Computed values

Measurements on CuCl (F-43m) find a zone-centre LO phonon of 217 cm⁻¹ (single crystal). revPBE+D3 predicts that zinc-blende CuCl [F-43m] has a NAC-corrected ω_max at Γ of 203 cm-1 and a zone-center LO phonon frequency of 203 cm-1. When SmS (Fm-3m) is measured, the volume is 23.15 Å³/atom (diffraction). GGA-PBE gives rock salt SmS (valence configuration includes 4f) an average volume per atom of 24.5 A^3/atom. As measured, EuGa2Se4 (Fddd) has a volume of 26.18 Å³/atom (diffraction). GGA-PBEsol predicts that EuGa2Se4 [#70] has an average volume per atom of 25.2 A^3/atom. PBE+D3 predicts that Ba2EuSbO6 [Fm-3m] has an E_f of -2.57 eV per atom.